HSE06 predicts that K3VMo3O13·2H2O (C2/m, monoclinic) has a theoretical bandgap of 4.46 eV. HSE06 predicts that BiO4Y (P2/c, monoclinic) has a theoretical bandgap of 2.20 eV. In experiments on LiInO2 (I41/amd), the optical gap is 4.0 eV (from a Tauc plot, at an unstated temperature, by diffuse reflectance, on a powder). GW (G₀W₀@r²SCAN) gives α-LiFeO2-type lithium indium oxide (start: r²SCAN) a theoretical bandgap of 3.92 eV. HSE06 predicts that K2PdF6 (P-3m1) has a theoretical bandgap of 4.39 eV. r2SCAN gives LaCuGaGe2 (I4mm) a theoretical bandgap of 0.00 eV. HSE06 predicts that alpha-NaOH (Cmcm) has a theoretical bandgap of 4.95 eV. DD-r²SCANH with spin-orbit coupling gives Cl2O5Sc2Sr3 (I4/mmm, tetragonal) a theoretical bandgap of 7.19 eV. r2SCAN predicts that BiCuMnO6 (P312, trigonal) has a theoretical bandgap of 0.00 eV. r2SCAN gives Cu2O4SiZn (C2/c, monoclinic) a theoretical bandgap of 1.72 eV. HSE06 predicts that double perovskite neodymium magnesium titanate (remark: 4f levels left out) has a theoretical bandgap of 5.04 eV. LDA predicts that beta-Y2Si2O7 (C2/m) has a theoretical bandgap of 4.82 eV. r2SCAN predicts that GaGeKTe4 (I-4, tetragonal) has a theoretical bandgap of 1.46 eV. Measurements on ThOS (P4/nmm) find a band gap of 2.22 eV (single crystal, single-crystal optical absorption). HSE06 gives ThOS (thorium oxysulfide) (P4/nmm, tetragonal) a theoretical bandgap of 2.02 eV. r2SCAN gives ScW2B4 (Immm) a theoretical bandgap of 0.00 eV. DD-r²SCANH with spin-orbit coupling gives CsNbF6 (cesium hexafluoroniobate) (R-3, rhombohedral) a theoretical bandgap of 10.93 eV. r2SCAN gives Ac8As8O25 (P1, triclinic) a theoretical bandgap of 4.13 eV. HSE06 gives ScCuZnP2 (P3m1) a theoretical bandgap of 0.36 eV. In the lab, GeO2 (P3121) shows a band gap of 6.6 eV (hexagonal, quartz type). r²SCAN+rVV10 gives alpha-quartz GeO2 (P3121) a theoretical bandgap of 4.19 eV. r²SCAN+rVV10 predicts that half-Heusler GaLiSi has a theoretical bandgap of 0.32 eV. r²SCAN+D4 predicts that MoO2Cl2 (molybdenum dichloride dioxide) (P2_1, monoclinic) has a theoretical bandgap of 2.32 eV. In the lab, CuInS4Sn (alloy, Fd-3m) shows a band gap of 1.52 eV (UV-vis-NIR spectroscopy). r²SCAN+rVV10 predicts that CuInS4Sn thiospinel (Imma, orthorhombic) has a theoretical bandgap of 0.71 eV. DD-r²SCANH with spin-orbit coupling gives PbUO4 (lead uranate) (R-3m, rhombohedral) a theoretical bandgap of 2.85 eV. Experiment gives AsOYZn (P4/nmm) a band gap of 1.9 eV (optical). HSE06 gives AsOYZn (P4/nmm, tetragonal) a theoretical bandgap of 1.80 eV. HSE06 gives CuH (copper hydride) (P6_3mc, hexagonal) a theoretical bandgap of 1.49 eV. HSE06+D3 predicts that BrSe2Tl5 (I4/mcm, tetragonal) has a theoretical bandgap of 0.35 eV. DD-r²SCANH with spin-orbit coupling predicts that FO4Rb3W (P6_3mc, hexagonal) has a theoretical bandgap of 8.52 eV. Measurements on LaNbO4 (C2/c) find an optical gap of 4.35 eV (from a fit that allows for excitons, at an unstated temperature, by diffuse reflectance, on a powder). HSE06 predicts that fergusonite lanthanum niobate (C2/c, monoclinic) has a theoretical bandgap of 5.36 eV. PBE predicts that LiSnY (F-43m, cubic) has a theoretical bandgap of 0.00 eV. HSE06 predicts that CsRb2BN2 (P42/mnm) has a theoretical bandgap of 2.40 eV. HSE06 predicts that BaO2Pb (Pbcm, orthorhombic) has a theoretical bandgap of 3.16 eV. HSE06 gives LiPbP3O9 (P-1) a theoretical bandgap of 6.14 eV. DD-r²SCANH with spin-orbit coupling predicts that Cl3TlZn (P6_3/mmc, hexagonal) has a theoretical bandgap of 5.53 eV.